First-principles data

Crystal & Symmetry & System & Functional & Remark & Result & experimental value \\
\hline
Ni4GeSi3 & R3 & +2.4% biaxial strain in the (0001) plane, other dimensions held & r2SCAN meta-GGA & - & mean distance to the nearest neighbour 2.374 Å; shortest distance from Ge to its first shell of neighbours 2.410 Å; longest distance from Ge to its first shell of neighbours 2.533 Å & - \\
monoclinic CdHgMg3SSe4 & Pm & (001) in-plane biaxial strain of +2.4% & MACE-MPA-0 (machine-learned potential) & - & volume 29 Å³ per atom & - \\
MgZnTe2 & P3m1 & +2.4% biaxial strain in the (0001) plane & HSE06@PBE & - & computed smallest direct gap 2.034 eV & - \\
hexagonal BaS & P63/mmc & - & GGA-PBEsol & without LO-TO splitting & highest zone-center phonon frequency 231 cm⁻¹ & BaS (Fm-3m): highest zone-centre phonon = 150 cm⁻¹ (infrared reflection TO mode) \\
hexagonal ordered Sn0.25Ge0.75 & P63mc & - & MACE-MPA-0 (machine-learned potential) & without LO-TO splitting & highest zone-center phonon frequency 239 cm⁻¹ & - \\
rhombohedral FeNiPdPt & R3m & - & PET-OMat-S (machine-learned potential) & - & formation energy 0.0 eV per atom & - \\
monoclinic ordered Sn0.25Ge0.5Si0.25 & Cm & uniaxial strain ∥ [100]: +3%, transverse dimensions constant & PET-OMat-S (machine-learned potential) & - & energy relative to the unstrained cell 7.808 meV/atom; uniaxial stress, positive in tension 3.179 GPa & - \\
trigonal Mo3ReS5Se3 & P3m1 & - & PBE+D3(BJ) & - & volume 18 Å³ per atom & - \\
3C-CSi & - & +1.2% axial strain in the [110] direction & GGA-PBEsol & - & volume 10 Å³ per atom & unstrained CSi (F-43m): volume = 10.35 Å³/atom (diffraction) \\
tetragonal ordered W0.5Mo0.5O2 & P-421m & - & MACE-MPA-0 (machine-learned potential) & doubtful: it relaxed to a cell whose proportions differ from the given one's by over 8% & bulk modulus 207 GPa & - \\
CaHg5 & F-43m & - & GGA-PBE & - & formation energy -0.2 eV per atom & - \\
GeSi6C & Pm & +1% biaxial strain in the (010) plane & GGA-PBEsol & doubtful & density of states within about 0.2 eV of the Fermi level 0.117 states/eV per atom & - \\